Compound & Space group & System & Theory & Remark & Result & expt. \\
\hline
Tl4Se5Te & I4/m & at 1.5 GPa & vdW-DF & - & density of states within about 0.2 eV of the Fermi level 0.535 states/eV per atom & - \\
lanthanum lutetium oxide (LaLuO3) & Pm-3m, cubic & - & r2SCAN & - & volume 15.1 Å³/atom & - \\
ruthenium tetroxide (RuO4) & C2/c, monoclinic & - & rev-vdW-DF2 & - & volume 15.3 Å³/atom & - \\
Cd5S7Sn2 & C2/m, monoclinic & at p = 2 GPa & r2SCAN & - & median energy of the optical transitions 3.460 eV & - \\
ScZr7 & Immm, orthorhombic & - & r2SCAN & - & density of states within about 0.2 eV of the Fermi level 0.658 states/eV per atom & - \\
Fe7Pd9 & I4/mmm, tetragonal & - & HSE06 & not the ground state & density of states within about 0.4 eV of the Fermi level 0.196 states/eV per atom; spin polarisation near the Fermi level 9.15 %; largest spin moment on one atom 3.547 μB & - \\
Hf2Pd9Pt3Sc2 & I4/mmm, tetragonal & - & PET-OMat-S (machine-learned potential) & - & volume 16.1 Å³/atom & - \\
Ba2LaO6Ru & R-3, rhombohedral & -1.6% uniaxial deformation along [1-100] & SevenNet-l3i5 (machine-learned potential) & - & volume 16.1 Å³/atom & unstrained Ba2LaO6Ru (P-1): volume 15.59 Å³/atom (diffraction) \\
Co3CuNb2 & R-3m, rhombohedral & under biaxial strain of -2% in the (10-10) plane & WC & - & calculated band gap 0.00 eV & - \\
Bi2KLaLi2 & P-3m1, trigonal & - & r2SCAN & without LO-TO splitting & highest zone-center phonon frequency 343 cm-1 & - \\
N2NbTi & P4/mmm, tetragonal & +1.6% (001) biaxial strain, out-of-plane dimension fixed & HSE06 & doubtful & energy relative to the unstrained cell 12.54 meV/atom & - \\
C4Mo2SiZr & P3m1, trigonal & under biaxial strain of +0.5% in the (11-20) plane & PBEsol & - & density of states within about 0.2 eV of the Fermi level 0.337 states/eV per atom; energy relative to the unstrained cell 0.452 meV/atom; mean in-plane stress, positive in tension 1.337 GPa & - \\
CuZnS2O8 & C2/m & - & PBEsol & - & density of states within about 0.4 eV of the Fermi level 0.189 states/eV per atom; spin polarisation near the Fermi level -71.08 %; largest spin moment on one atom 0.643 μB & - \\
C3SiW8 & R-3m, rhombohedral & - & LDA & doubtful: it includes the strain energy of another functional's geometry & formation energy 0.27 eV/atom & - \\
Na2Se4SnZn & I-42m, tetragonal & I-42m ordering, 100% unlike pairs & HSE06 & - & lattice constant a 7.706 Å; lattice constant c 6.596 Å; density 4.629 g/cm³; mean distance to the nearest neighbour 2.710 Å & - \\
neodymium cuprate (Nd2CuO4) & I4/mmm, tetragonal & keeping the Dy2CuO4 lattice & N12 & - & net magnetic moment 0.81 μB/atom & - \\
AgAlCuPt & Pmmm, orthorhombic & +1.6% (001) biaxial strain, out-of-plane dimension fixed & PET-MAD-S 1.6 (machine-learned potential) & - & energy relative to the unstrained cell 7.524 meV/atom; mean in-plane stress, positive in tension 5.032 GPa & - \\
AsB2N & - & 2D slab & GFN1-xTB (tight binding) & without LO-TO splitting & highest zone-center phonon frequency 1083 cm-1 & - \\
Hf2CSe & P63/mmc & +2.4% biaxial strain in the (0001) plane & PET-MAD-S 1.6 (machine-learned potential) & - & energy relative to the unstrained cell 17.73 meV/atom; mean in-plane stress, positive in tension 7.323 GPa & - \\
Mo3Ta & Immm, orthorhombic & - & HSE03 & - & volume 16.0 Å³/atom & - \\
BaF2Li2S2Sr & P4mm, tetragonal & - & SevenNet-0 (machine-learned potential) & - & elastic constant C44 29.64 GPa; Poisson's ratio (Hill average) 0.282; longitudinal speed of sound in a polycrystal 4.803 km/s; transverse speed of sound in a polycrystal 2.648 km/s; elastic Debye temperature 328.0 K & - \\
tungsten disulfide (WS2) & P-6m2, hexagonal & at p = 4.5 GPa & rev-vdW-DF2 & - & mean electron effective mass 0.53 m_e & - \\
BaCuLa2S5 & I4/mcm, tetragonal & - & PBEsol & - & density of states within about 0.4 eV of the Fermi level 0.522 states/eV per atom & - \\
Li2SSe3Ta2 & P3m1, trigonal & - & PBEsol & - & lowest optical phonon at the zone centre (negative if imaginary) 41.39 cm⁻¹; mean electronic relative permittivity 12.40; long-wavelength refractive index (mean over directions) 3.521 & - \\